Computed values

When VFe in Pm-3m is calculated with DFT (r2SCAN), the net magnetic moment is 0.4 μB per atom. Measurements on it find a saturation moment per atom of 0.49 μB (CuZn type, 0 K, ordered state).

We ran DFT (r2SCAN) on Ca2LaRuO6 in P21 and found that its density is 5.22 g/cm³, its energy above competing phases is -21 meV/atom and its cohesive energy is 5.86 eV/atom.

We ran HSEsol on HfIBr2 in Amm2 and found that its formation energy is -1.3 eV per atom.

When VRe3B2 in Fmm2 is calculated with DFT (r2SCAN), the formation energy is -0.4 eV per atom.

When Fe2P-type ZrO2 is calculated with DFT-PBE, the net magnetic moment is 0.0 μB per atom.

When SrFe2Se4 in Ama2 is calculated with r2SCAN+rVV10, the net magnetic moment is 0.0 μB per atom.

We ran DFT-PBE on ZrBr in C2/m and found that its density is 5.32 g/cm³, its energy above competing phases is 171 meV/atom, its cohesive energy is 4.63 eV/atom and its states at Fermi level is 0.64 per eV per atom.

We ran DFT (r2SCAN) on Sc2Pt2In in Immm and found that its net magnetic moment is 0.0 μB per atom.

When Cs2CdBr4 in P21/m is calculated with DFT-PBE, the net magnetic moment is 0.0 μB per atom.

We ran r2SCAN+U fit to orders, mean field on CoFeF6 in P21/c (transition: Néel) and found that its mean-field Néel temperature by the fit to orders is 583 K.

We ran hybrid DFT (HSE06) on MnGaSb2O6 in P-1 and found that its calculated least direct gap is 2.90 eV.

We ran r2SCAN+rVV10 on TlSnSbO6 in P-421m and found that its bulk modulus is 188 GPa.

We ran r2SCAN+rVV10 on RbAgBr4 in P21/c and found that its volume is 32 Å³ per atom.

We ran DFT (r2SCAN) on 2H-YCuO2 in P63/mmc and found that its mass that the first step gives off as O2 is 4.3 %.

We ran a Pourbaix diagram (r2SCAN, with tabulated energies of ions and oxides) on PbMo6Se8 in R-3 and found that its share of its atoms other than O and H that dissolve or leave as gas at pH 0 and 0 V is 20 %, its volume of the solids with oxygen that it turns into at pH 0 and 0 V, over its own is 0.0 and its driving force to decompose in water at pH 0 and 0 V is 0.26 eV per atom.

When LiRe2N4 in Pnnm is calculated with DFT (r2SCAN), the density is 9.72 g/cm³, the energy above competing phases is 171 meV/atom, the cohesive energy is 5.35 eV/atom and the states at Fermi level is 0.26 per eV per atom.

When Ba9Mn2O9 in I4/mmm is calculated with DFT (r2SCAN), the largest atomic moment is 3.73 μB, the magnetisation is 0.00 T, the size of the spin polarisation at Fermi level is 0.0 % and the lead of parallel spins over the best other order is -98 meV per magnetic atom.

We ran DFT (r2SCAN) on TaVOs in I4mm and found that its formation energy is -0.4 eV per atom.

We ran r2SCAN+rVV10 on Na2Zn3Te4 in Ibam and found that its net magnetic moment is 0.0 μB per atom.

We ran DFT (r2SCAN) on ThOs2B3 in Cmmm and found that its volume is 12 Å³ per atom.

We ran r2SCAN+U on Mg4Ni2PtO8 in I4/mmm and found that its largest altermagnetic splitting is 0.40 eV, its mean altermagnetic splitting is 0.067 eV and its lead of the best altermagnetic order over the best other is 30.7 meV per magnetic atom.

When MnRhSbO6 in P42nm is calculated with r2SCAN+U, the density is 6.59 g/cm³ and the energy above competing phases is 31 meV/atom.

When Co2VO6 in P42/mnm is calculated with DFT (r2SCAN), the net magnetic moment is 0.1 μB per atom.

When CaS2O6 in P21/c is calculated with hybrid DFT (HSE06), the calculated band gap is 7.5 eV.

When the (210) surface plane of ScOs in Pm-3m is calculated with DFT (r2SCAN), the surface energy is 2.3 J/m².

We ran DFT (r2SCAN) on Ca5P3H in P63/mcm and found that its volume is 21 Å³ per atom.

When KTl2PdBr5 in P4/mmm is calculated with r2SCAN+rVV10, the largest atomic moment is 0.58 μB and the magnetisation is 0.00 T.

We ran r2SCAN+rVV10 on BaAs2P in C2/m and found that its net magnetic moment is 0.0 μB per atom.

We ran evGW0 from r2SCAN on Li3VS4 in P-43m and found that its least direct gap by evGW0 is 4.81 eV.

We ran DFT (r2SCAN) on Tl2InGaTe4 in I-42m and found that its density is 6.94 g/cm³ and its energy above competing phases is 2 meV/atom.

We ran evGW0 from PBE on Li5Ga2Al3O10 in C2/m and found that its least direct gap by evGW0 is 8.38 eV.

When CaNb2O4 in Pmc21 is calculated with DFT (r2SCAN), the density is 5.46 g/cm³, the energy above competing phases is 26 meV/atom and the cohesive energy is 6.66 eV/atom.